Calculated properties

* rhombohedral Al4C3, +0.5% biaxial strain parallel to (0001): GGA-PBEsol lattice constant a 3.354 Å, lattice constant c 24.95 Å, density 2.951 g/cm³, mean distance to the nearest neighbour 1.969 Å, shortest distance from Al to its first shell of neighbours 1.919 Å, longest distance from Al to its first shell of neighbours 2.177 Å [experiment: unstrained Al4C3 (R-3m): a = 3.338, c = 25.002 Å (powder X-ray diffraction), density = 2.99 g/cm³ (specific gravity)]
* orthorhombic OsB2 (Pmmn, No. 59): GGA-PBEsol lattice constant a 2.863 Å, lattice constant b 4.670 Å, lattice constant c 4.063 Å, density 12.95 g/cm³, mean distance to the nearest neighbour 1.934 Å, shortest distance from Os to its first shell of neighbours 2.167 Å [experiment: a = 4.673, b = 2.87, c = 4.079 Å (orthorhombic OsB2 type, single crystal, 100 K, Pmmn setting, single-crystal XRD, on the paper's own axes), density = 12.83 g/cm³ (orthorhombic, theoretical density)]
* 2H-SnS2 (P-3m1), -1.6% biaxial strain in the (0001) plane: PBE+D3(BJ) lattice constant a 3.609 Å, lattice constant c 5.869 Å, density 4.586 g/cm³, mean distance to the nearest neighbour 2.567 Å, shortest distance from S to its first shell of neighbours 2.567 Å, longest distance from S to its first shell of neighbours 2.567 Å [experiment: unstrained SnS2 (P-3m1): a = 3.651, c = 5.904 Å (single crystal, vapor transport, 750-700 C, X-ray diffraction); unstrained SnS2 (hexagonal, P-3m1): density = 4.5 g/cm³]
* C (Fd-3m), at 12 GPa: GGA-PBEsol lattice constant a 3.524 Å, density 3.647 g/cm³, mean distance to the nearest neighbour 1.526 Å, shortest distance from C to its first shell of neighbours 1.526 Å, longest distance from C to its first shell of neighbours 1.526 Å, change in volume -2.516 % [experiment: C (diamond, Fd-3m) at ambient pressure: a = 3.567 Å (300 K), density = 3.5 g/cm³ (CVD)]
* CuAl (R-3m, No. 166): GGA-PBEsol lattice constant a 2.748 Å, lattice constant c 12.20 Å, density 5.654 g/cm³, mean distance to the nearest neighbour 2.579 Å [experiment: CuAl (η, C2/m): density = 5.31 g/cm³]
* CaF2-type Al2Pt, at 1.5 GPa: GGA-PBEsol lattice constant a 5.876 Å, density 8.153 g/cm³, mean distance to the nearest neighbour 2.544 Å, shortest distance from Pt to its first shell of neighbours 2.544 Å, longest distance from Pt to its first shell of neighbours 2.544 Å, change in volume -1.052 % [experiment: Al2Pt (Fm-3m) at ambient pressure: density = 7.963 g/cm³ (X-ray); Al2Pt (cubic, Fm-3m) at ambient pressure: a = 5.922 Å]
* ordered Cd0.5Zn0.5Se (R3m, No. 160): GGA-PBEsol lattice constant a 4.134 Å, lattice constant c 20.45 Å, density 5.524 g/cm³, mean distance to the nearest neighbour 2.491 Å
* L12 AuCu3 (Pm-3m), at 8 GPa: GGA-PBEsol lattice constant a 3.659 Å, density 13.13 g/cm³, mean distance to the nearest neighbour 2.588 Å, shortest distance from Cu to its first shell of neighbours 2.588 Å, longest distance from Cu to its first shell of neighbours 2.588 Å, change in volume -3.944 % [experiment: AuCu3 (L1_2, Pm-3m) at ambient pressure: a = 3.748 Å (298 K)]
* AlWC2 (P3m1, No. 156): r²SCAN lattice constant a 3.308 Å, lattice constant c 5.318 Å, density 7.737 g/cm³, mean distance to the nearest neighbour 1.974 Å
* ordered In0.5Ga0.5N (P3m1, No. 156), -1.2% biaxial strain parallel to (0001): GGA-PBEsol lattice constant a 3.311 Å, lattice constant c 5.533 Å, density 6.721 g/cm³, mean distance to the nearest neighbour 1.984 Å, shortest distance from N to its first shell of neighbours 1.921 Å, longest distance from N to its first shell of neighbours 2.160 Å
* half-Heusler PtLuSb (F-43m, No. 216): GGA-PBEsol lattice constant a 6.455 Å, density 12.14 g/cm³, mean distance to the nearest neighbour 2.795 Å, mean distance from Lu to its 4 nearest neighbours 2.795 Å [experiment: a = 6.457 Å (half-Heusler C1b)]
* Tl (P63/mmc): GGA-PBEsol lattice constant a 3.511 Å, lattice constant c 5.379 Å, density 11.82 g/cm³, mean distance to the nearest neighbour 3.368 Å [experiment: a = 3.47, c = 5.52 Å (α, hcp), density = 11.84 g/cm³ (initial density of shock samples)]
* ZrSiC2 (P3m1, No. 156), -4.5% biaxial strain parallel to (0001): r²SCAN lattice constant a 3.226 Å, lattice constant c 5.623 Å, density 4.696 g/cm³, mean distance to the nearest neighbour 1.938 Å, shortest distance from Si to its first shell of neighbours 1.866 Å, longest distance from Si to its first shell of neighbours 1.940 Å
* ordered Ga0.5Al0.5N (R-3m, No. 166), ε_[0001] = +1.6%, uniaxial: GGA-PBEsol lattice constant a 2.919 Å, lattice constant c 14.56 Å, density 5.783 g/cm³, mean distance to the nearest neighbour 2.062 Å, shortest distance from N to its first shell of neighbours 2.047 Å, longest distance from N to its first shell of neighbours 2.107 Å
* zinc-blende GaAs (F-43m), at 2 GPa: GGA-PBEsol lattice constant a 5.640 Å, density 5.355 g/cm³, mean distance to the nearest neighbour 2.442 Å, shortest distance from Ga to its first shell of neighbours 2.442 Å, longest distance from Ga to its first shell of neighbours 2.442 Å, change in volume -2.597 % [experiment: GaAs (zincblende, F-43m) at ambient pressure: a = 5.65 Å (298 K), density = 5.316 g/cm³ (300 K)]
* NaSbF6 (Fm-3m, No. 225): r²SCAN lattice constant a 8.274 Å, density 3.034 g/cm³, mean distance to the nearest neighbour 1.936 Å, shortest distance from F to its first shell of neighbours 1.892 Å, longest distance from F to its first shell of neighbours 1.892 Å [experiment: a = 8.184 Å (powder X-ray diffraction)]
* Al (I4/mmm, No. 139): r²SCAN lattice constant a 2.807 Å, lattice constant c 4.037 Å, density 2.818 g/cm³, mean distance to the nearest neighbour 2.807 Å, mean distance from Al to its 12 nearest neighbours 2.823 Å [experiment: Al (phase not stated): density = 2.7 g/cm³ (293 K, cubic)]
* delafossite AgInO2 (R-3m), +4.5% biaxial strain in the (0001) plane: GGA-PBEsol lattice constant a 3.422 Å, lattice constant c 18.36 Å, density 6.815 g/cm³, mean distance to the nearest neighbour 2.098 Å, shortest distance from O to its first shell of neighbours 2.060 Å, longest distance from O to its first shell of neighbours 2.214 Å [experiment: unstrained AgInO2 (3-layer polytype, R-3m): a = 3.277, c = 18.887 Å (powder XRD)]
* strontiofluorite (SrF2): GGA-PBEsol lattice constant a 5.767 Å, density 4.349 g/cm³, mean distance to the nearest neighbour 2.497 Å [experiment: a = 5.78 Å, density = 4.24 g/cm³ (theoretical full density)]
* ordered In0.5Al0.5P (P3m1, No. 156): GGA-PBEsol lattice constant a 3.997 Å, lattice constant c 6.581 Å, density 3.716 g/cm³, mean distance to the nearest neighbour 2.410 Å, shortest distance from Al to its first shell of neighbours 2.363 Å, longest distance from Al to its first shell of neighbours 2.416 Å
* MoP (P-6m2, No. 187): GGA-PBEsol lattice constant a 3.208 Å, lattice constant c 3.174 Å, density 7.450 g/cm³, mean distance to the nearest neighbour 2.439 Å, shortest distance from Mo to its first shell of neighbours 2.439 Å, longest distance from Mo to its first shell of neighbours 2.439 Å [experiment: a = 3.23, c = 3.2 Å (WC type), density = 7.34 g/cm³ (hexagonal, 298 K)]
* gray antimony (Sb), at 1 GPa: GGA-PBEsol lattice constant a 4.300 Å, lattice constant c 10.92 Å, density 6.936 g/cm³, mean distance to the nearest neighbour 2.920 Å, shortest distance from Sb to its first shell of neighbours 2.920 Å, longest distance from Sb to its first shell of neighbours 3.255 Å [experiment: Sb (grey, rhombohedral, R-3m) at ambient pressure: a = 4.308 Å; Sb (α, R-3m) at ambient pressure: density = 6697 kg/m³ (298 K)]
* Ti2CSn MAX phase: GGA-PBEsol lattice constant a 3.140 Å, lattice constant c 13.63 Å, density 6.463 g/cm³, mean distance to the nearest neighbour 2.325 Å, shortest distance from Ti to its first shell of neighbours 2.123 Å, longest distance from Ti to its first shell of neighbours 2.123 Å [experiment: a = 3.163, c = 13.675 Å, density = 6.36 g/cm³]
* hcp Lu, at 1 GPa: GGA-PBEsol lattice constant a 3.425 Å, lattice constant c 5.318 Å, density 10.76 g/cm³, mean distance to the nearest neighbour 3.313 Å, shortest distance from Lu to its first shell of neighbours 3.313 Å, longest distance from Lu to its first shell of neighbours 3.425 Å [experiment: Lu (A3 (hP2), P63/mmc) at ambient pressure: a = 3.504, c = 5.55 Å (293 K); Lu (hexagonal, P63/mmc) at ambient pressure: density = 9.841 g/cm³]
* ordered W0.25Mo0.75 (P4/mmm, No. 123): GGA-PBEsol lattice constant a 3.137 Å, lattice constant c 6.274 Å, density 12.69 g/cm³, mean distance to the nearest neighbour 2.715 Å
* zincblende AlAs (F-43m, No. 216), ε_[111] = +0.5%, uniaxial: GGA-PBEsol lattice constant a 5.679 Å, density 3.695 g/cm³, mean distance to the nearest neighbour 2.458 Å, shortest distance from As to its first shell of neighbours 2.458 Å, longest distance from As to its first shell of neighbours 2.463 Å, mean transverse strain -0.106 % [experiment: unstrained AlAs (cubic, F-43m): a = 5.661 Å (300 K); unstrained AlAs (zincblende, F-43m): density = 3.76 g/cm³]
* K2NiF4-type SnBa2O4, ε_[001] = +1.6%, uniaxial: GGA-PBEsol lattice constant a 4.135 Å, lattice constant c 13.37 Å, density 6.644 g/cm³, mean distance to the nearest neighbour 2.238 Å, shortest distance from Sn to its first shell of neighbours 2.067 Å, longest distance from Sn to its first shell of neighbours 2.090 Å [experiment: SnBa2O4 (I4/mmm): density = 6.4 g/cm³ (nanostructure, experimental, nanocrystalline powder, hydrostatic in toluene); unstrained SnBa2O4 (K2MgF4 type, I4/mmm): a = 4.14, c = 13.295 Å]
* alpha-GeTe (R3m), +1.5% biaxial strain in the (0001) plane: r²SCAN lattice constant a 4.250 Å, lattice constant c 10.85 Å, density 5.880 g/cm³, mean distance to the nearest neighbour 2.838 Å, shortest distance from Ge to its first shell of neighbours 2.838 Å, longest distance from Ge to its first shell of neighbours 3.289 Å [experiment: unstrained GeTe (R3m): a = 4.16, c = 10.677 Å (powder XRD), density = 6.19 g/cm³ (298 K)]
* antifluorite Li2Te (Fm-3m), -1.2% uniaxial strain along [111]: GGA-PBEsol lattice constant a 6.432 Å, density 3.532 g/cm³, mean distance to the nearest neighbour 2.770 Å, shortest distance from Te to its first shell of neighbours 2.770 Å, longest distance from Te to its first shell of neighbours 2.790 Å, mean transverse strain 0.236 % [experiment: unstrained Li2Te (Fm-3m): a = 6.517 Å; unstrained Li2Te (fluorite, Fm-3m): density = 3.39 g/cm³ (X-ray)]
* ordered ZnS0.5Te0.5 (R3m, No. 160): GGA-PBEsol lattice constant a 4.044 Å, lattice constant c 19.85 Å, density 5.146 g/cm³, mean distance to the nearest neighbour 2.397 Å, shortest distance from Zn to its first shell of neighbours 2.305 Å, longest distance from Zn to its first shell of neighbours 2.625 Å
* ordered Ga0.5Al0.5Sb (P-4m2, No. 115), -1.2% biaxial strain parallel to (001): r²SCAN lattice constant a 4.308 Å, lattice constant c 6.215 Å, density 4.899 g/cm³, mean distance to the nearest neighbour 2.653 Å, shortest distance from Ga to its first shell of neighbours 2.651 Å, longest distance from Ga to its first shell of neighbours 2.651 Å
* rocksalt LuN: GGA-PBEsol lattice constant a 4.710 Å, density 12.01 g/cm³, mean distance to the nearest neighbour 2.355 Å [experiment: a = 4.76 Å (NaCl type), density = 11.59 g/cm³ (cubic, theoretical)]